DFT results

Crystal; Symmetry; System; Theory; Result; experimental value
Ca2Mn2C2N; C2/m; (001) surface; the study of adsorption in BEEF-vdW (on RPBE's structures); "Bayesian error estimate σ for the adsorption energy of hydrogen (BEEF-vdW) 0.14 eV; Bayesian error estimate σ for the adsorption energy of nitrogen (BEEF-vdW) 0.16 eV; σ_BEEF-vdW(ΔE_ads(H) − ΔE_ads(N)) 0.22 eV"; -
Mn₃Ga₉Ge; P6₃/mmc; -; r2SCAN; "maximum on-site magnetic moment 3.03 μB; saturation magnetisation μ_0M_s 0.00 T; magnitude of the spin polarisation P at the Fermi energy 0.00 %; energetic preference for ferromagnetism over the lowest-lying alternative ordering -72 meV per magnetic atom"; -
FeRh₆B₃; Cm; (100) face; r2SCAN; "E_ads(H) from r2SCAN -0.63 eV; r2SCAN-calculated adsorption energy E_ads for CH₃ 0.19 eV; r²SCAN adsorption energy difference ΔE_H − ΔE_CH₃ -0.82 eV"; -
gallium phosphate; I4̄; no spin; r2SCAN; average volume per atom 14.9 Å³/atom; GaPO4 (P3121): volume 12.74 Å³/atom (293 K, diffraction)
Ag5Al4; Cmcm; (010) surface; r2SCAN; surface energy 0.85 J m-2; -
BaMg₂O₃; Immm; -; r2SCAN; "crystallographic density Dx 4.90 g/cm3; cohesive energy 5.19 eV/atom"; -
CeTeO₅; C2/c; -; r2SCAN; total magnetic moment per atom 0.00 Bohr magnetons per atom; -
Sr₂Pb; Pnma; -; r2SCAN; "G-modulus 15 GPa; modulus of elasticity in tension 38 GPa"; -
Nb3Al2C; P4132; (210) surface; r2SCAN; work function Φ 4.03 eV; -
TaNb₂B₄; Immm; Fᵢ defect; r2SCAN; "Eb of one added F atom -1.63 eV; volume occupied by a single inserted F atom 11.5 Å3; change in total magnetization of the cell upon insertion of one F atom 0.00 μB"; -
W₅InB₁₈; P3m1; -; r2SCAN; total magnetic moment per atom 0.00 Bohr magnetons per atom; -
Sc5AsTe5; C2/m; (010) surface; r2SCAN; r2SCAN E_ads(NH₃, molecular) -1.11 eV; -
AgNb2S4; P3m1; -; r2SCAN+rVV10; formation energy per atom -1.06 eV/atom; -
α-platinum dioxide; P6₃mc; -; the study of doping limits (r2SCAN+rVV10, against HSE06's band edges); "n-type doping limit below the CBM -0.34 eV; p-type doping limit above the VBM -0.96 eV"; -
pyrite-type platinum pernitride; -; -; HSE06; theoretical band gap Eg 2.54 eV; -
Ni₈ZnSi₂; C2/m; (201̄) face, no spin; r2SCAN; work function Φ 4.58 eV; -